How well do first-principles methods describe SrSn4 (Cmcm)?

Volume. Calculations give 29.03 Å³/atom with PET-MAD-S 1.6 (machine-learned potential), 29 Å³/atom with r2SCAN, 29.57 Å³/atom with PBE, 27.84 Å³/atom with PBEsol and 29.34 Å³/atom with MACE-MPA-0 (machine-learned potential). In the lab it is 28.32 Å³/atom (293 K, diffraction).

Band gap. Calculations give 0.00 eV with LDA, 0.00 eV with HSE06, 0.00 eV with EV93, 0.00 eV with PBE, 0.00 eV with r2SCAN, 0.00 eV with r2SCAN+SOC and 0.00 eV with PBEsol. Measurements give 0 eV (a metal, no gap).

Debye temperature. Calculations give 175 K with r2SCAN. Experiment gives 170 K (roughly, from the low-temperature heat capacity, on a single crystal).